Simulation summary

crystal	symmetry	case	method	remark	result	observed
AgAuK<sub>2</sub>O<sub>4</sub>	Pm	Cu<sub>Ag</sub> defect, site fraction 1/4	PBE0	-	calculated widest DOS gap near the Fermi level E<sub>F</sub> 3.134 eV; calculated E<sub>LUMO</sub> − E<sub>HOMO</sub> 3.134 eV	-
ZnInGaSe3Te	P1	neutral Te-on-Se antisite (site 3 of 3), 35-atom cell	HISS	-	calculated widest DOS gap near the Fermi level E<sub>F</sub> 2.262 eV; calculated E<sub>LUMO</sub> − E<sub>HOMO</sub> 2.262 eV	-
Al<sub>2</sub>CaO<sub>4</sub>	P2<sub>1</sub>/m	Pt<sub>Al</sub> defect (site 2 of 2), 25% Pt doping	EV93	-	calculated widest DOS gap near the Fermi level E<sub>F</sub> 0.830 eV; calculated E<sub>LUMO</sub> − E<sub>HOMO</sub> 0.000 eV	-
Al<sub>4</sub>MgO<sub>7</sub>	C2/c	-	revPBE0	-	calculated widest DOS gap near the Fermi level E<sub>F</sub> 7.042 eV; calculated E<sub>LUMO</sub> − E<sub>HOMO</sub> 7.042 eV	-
WMo2S6	Cm	neutral Mo vacancy, 36-atom cell	rVV10	-	calculated widest DOS gap near the Fermi level E<sub>F</sub> 0.470 eV; calculated E<sub>LUMO</sub> − E<sub>HOMO</sub> 0.000 eV	-
M-TaGdO<sub>4</sub>	-	Au<sub>Ta</sub> defect, site fraction 1/4	HISS	doubtful	calculated widest DOS gap near the Fermi level E<sub>F</sub> 3.603 eV	-
GdH<sub>2</sub>O<sub>2</sub>Cl	P2<sub>1</sub>/m	-	hybrid DFT (HSE06)	-	calculated widest DOS gap near the Fermi level E<sub>F</sub> 6.126 eV; calculated E<sub>LUMO</sub> − E<sub>HOMO</sub> 6.126 eV; largest on-site spin moment 6.851 μB	-
NaAcFeH6	P3m1	neutral H vacancy (site 1 of 2), 27-atom cell	PBE0-1/3	-	calculated widest DOS gap near the Fermi level E<sub>F</sub> 2.661 eV; calculated E<sub>LUMO</sub> − E<sub>HOMO</sub> 2.661 eV; total spin moment per cell 1 μB; largest on-site spin moment 0.347 μB	-
ordered Cd<sub>0.8</sub>Zn<sub>0.2</sub>S<sub>0.8</sub>Se<sub>0.2</sub>	Imm2	Ag<sub>Cd</sub> defect (site 4 of 4), site fraction 1/12	DFT (r2SCAN)	-	calculated widest DOS gap near the Fermi level E<sub>F</sub> 1.366 eV; calculated E<sub>LUMO</sub> − E<sub>HOMO</sub> 0.000 eV	-
Cu3VS3Se	R3m	Sb substituting for S, 1 in 12	hybrid DFT (HSE06)	-	calculated widest DOS gap near the Fermi level E<sub>F</sub> 1.387 eV; calculated E<sub>LUMO</sub> − E<sub>HOMO</sub> 0.000 eV	-
ordered Cd<sub>0.5</sub>Hg<sub>0.5</sub>S	I-42d	Zn<sub>Cd</sub> defect, site fraction 1/8	hybrid DFT (HSE06)	-	calculated widest DOS gap near the Fermi level E<sub>F</sub> 1.286 eV; calculated E<sub>LUMO</sub> − E<sub>HOMO</sub> 1.286 eV	-
SnTi<sub>2</sub>Pb<sub>3</sub>O<sub>9</sub>	Pmm2	V<sub>O</sub><sup>0</sup> defect (site 3 of 6), periodic cell with 30 atoms	hybrid DFT (HSE06)	-	calculated widest DOS gap near the Fermi level E<sub>F</sub> 2.188 eV; calculated E<sub>LUMO</sub> − E<sub>HOMO</sub> 0.833 eV	-
WMoS3Se	P-3m1	-	HSE12s	-	calculated widest DOS gap near the Fermi level E<sub>F</sub> 0.978 eV; calculated E<sub>LUMO</sub> − E<sub>HOMO</sub> 0.978 eV	-
SnLa<sub>2</sub>SrO<sub>6</sub>	R3	Ce<sub>La</sub> defect (site 2 of 2), site fraction 1/8	hybrid DFT (HSE06)	doubtful	calculated widest DOS gap near the Fermi level E<sub>F</sub> 2.653 eV	-
InLuBa<sub>2</sub>Se<sub>5</sub>	P2<sub>1</sub>	-	r2SCAN+D3(BJ)	-	calculated widest DOS gap near the Fermi level E<sub>F</sub> 1.661 eV; calculated E<sub>LUMO</sub> − E<sub>HOMO</sub> 1.661 eV	-
chalcopyrite CuBSe2	I-42d	Fe substituting for Cu, 1 in 8	hybrid DFT (HSE06)	-	calculated widest DOS gap near the Fermi level E<sub>F</sub> 2.019 eV; calculated E<sub>LUMO</sub> − E<sub>HOMO</sub> 2.019 eV; total spin moment per cell 3 μB; largest on-site spin moment 2.767 μB	-
Hg<sub>2</sub>OCl	P-1	S<sub>O</sub> defect, site fraction 1/8	hybrid DFT (HSE06)	-	calculated widest DOS gap near the Fermi level E<sub>F</sub> 2.678 eV; calculated E<sub>LUMO</sub> − E<sub>HOMO</sub> 2.678 eV	-
ordered WS<sub>0.5</sub>Se<sub>0.5</sub>Te	P3m1	V<sub>Se</sub><sup>0</sup> defect, periodic cell with 24 atoms	DFT (LDA)	-	calculated widest DOS gap near the Fermi level E<sub>F</sub> 0.258 eV; calculated E<sub>LUMO</sub> − E<sub>HOMO</sub> 0.258 eV	-
ordered Mg<sub>0.5</sub>Zn<sub>0.5</sub>O	P2/m	-	DFT (LDA)	-	calculated widest DOS gap near the Fermi level E<sub>F</sub> 1.974 eV; calculated E<sub>LUMO</sub> − E<sub>HOMO</sub> 1.974 eV	Mg0.5Zn0.5O (alloy, P63mc): band gap = 4.5 eV (film)
NiCa<sub>2</sub>N<sub>2</sub>	I4/mmm	Pd<sub>Ni</sub> defect, site fraction 1/6	PBE0	doubtful: a hybrid seldom loses a moment, so this one has probably kept a false state from its start	calculated widest DOS gap near the Fermi level E<sub>F</sub> 2.347 eV; calculated E<sub>LUMO</sub> − E<sub>HOMO</sub> 2.347 eV; total spin moment per cell 0.000 μB; largest on-site spin moment 1.340 μB	-
enargite-type Cu<sub>3</sub>PSe<sub>4</sub>	-	Sn<sub>Cu</sub> defect (site 1 of 2), site fraction 1/12	hybrid DFT (HSE06)	-	calculated widest DOS gap near the Fermi level E<sub>F</sub> 0.797 eV; calculated E<sub>LUMO</sub> − E<sub>HOMO</sub> 0.000 eV	undoped Cu3PSe4 (Pmn21): band gap = 1.35 eV (optical band gap)
ordered Cd<sub>0.25</sub>Hg<sub>0.25</sub>Zn<sub>0.5</sub>Te	Pmm2	-	DD-r2SCANH	-	calculated widest DOS gap near the Fermi level E<sub>F</sub> 1.486 eV; calculated E<sub>LUMO</sub> − E<sub>HOMO</sub> 1.486 eV	-
ordered CuGa<sub>0.75</sub>Al<sub>0.25</sub>O<sub>2</sub>	P2/m	Al<sub>Ga</sub><sup>0</sup> defect (site 2 of 3), periodic cell with 32 atoms	hybrid DFT (HSE06)	-	calculated widest DOS gap near the Fermi level E<sub>F</sub> 2.771 eV; calculated E<sub>LUMO</sub> − E<sub>HOMO</sub> 2.771 eV	-
GdCsTe<sub>4</sub>	P4/nbm	-	HISS	-	calculated widest DOS gap near the Fermi level E<sub>F</sub> 0.764 eV; calculated E<sub>LUMO</sub> − E<sub>HOMO</sub> 0.764 eV; largest on-site spin moment 7.096 μB	-
PdCa<sub>2</sub>H<sub>4</sub>	I4/mmm	V<sub>Pd</sub><sup>0</sup> defect, periodic cell with 35 atoms	hybrid DFT (HSE06)	-	calculated widest DOS gap near the Fermi level E<sub>F</sub> 1.427 eV; calculated E<sub>LUMO</sub> − E<sub>HOMO</sub> 1.427 eV	-
zircon (ZrSiO<sub>4</sub>)	-	-	revM11	-	calculated widest DOS gap near the Fermi level E<sub>F</sub> 12.54 eV; calculated E<sub>LUMO</sub> − E<sub>HOMO</sub> 12.54 eV	band gap = 7.1 eV (estimate from synchrotron-excited luminescence spectra)
ordered GaTe<sub>0.375</sub>Se<sub>0.375</sub>S<sub>0.25</sub>	Cm	-	CAM-B3LYP	-	calculated widest DOS gap near the Fermi level E<sub>F</sub> 3.564 eV; calculated E<sub>LUMO</sub> − E<sub>HOMO</sub> 3.564 eV	-
orthorhombic MgGeN<sub>2</sub>	Pna2<sub>1</sub>	Sn<sub>Ge</sub> defect, site fraction 1/8	hybrid DFT (HSE06)	-	calculated widest DOS gap near the Fermi level E<sub>F</sub> 3.837 eV; calculated E<sub>LUMO</sub> − E<sub>HOMO</sub> 3.837 eV	MgGeN2 (Pna21): band gap = 4.28 eV (film, optical transmittance)
rock-salt ZnO	Fm-3m	Pt<sub>Zn</sub> defect, site fraction 1/27	hybrid DFT (HSE06)	-	calculated widest DOS gap near the Fermi level E<sub>F</sub> 1.477 eV; calculated E<sub>LUMO</sub> − E<sub>HOMO</sub> 1.477 eV	undoped ZnO (P63mc): band gap = 3.3 eV (298 K)
CdBeSe<sub>2</sub>	I-42d	-	GW (G0W0@HSE06)	-	calculated widest DOS gap near the Fermi level E<sub>F</sub> 3.010 eV; calculated E<sub>LUMO</sub> − E<sub>HOMO</sub> 3.010 eV	-
Bi3InSb2Te9	-	sheet	HISS	-	calculated widest DOS gap near the Fermi level E<sub>F</sub> 1.265 eV; calculated E<sub>LUMO</sub> − E<sub>HOMO</sub> 1.265 eV	-
AgRhGeS4	Imma	Sb substituting for S (next to 1 Ag, 1 Ge and 2 Rh), 1 in 16	MS0	-	calculated widest DOS gap near the Fermi level E<sub>F</sub> 0.252 eV; calculated E<sub>LUMO</sub> − E<sub>HOMO</sub> 0.000 eV	-